Calculated properties

Crystal, Space group, Functional, Calculated bandgap energy [eV], expt.
LiNbO3, Amm2, HSE06@PBE, 4.32, "LiNbO3 (R3c): band gap = 3.76 eV (powder, diffuse reflectance)"
NbN (niobium nitride), I41md, r2SCAN meta-GGA, 0.51, "NbN (Fm-3m): band gap = 0 eV (a metal, no gap)"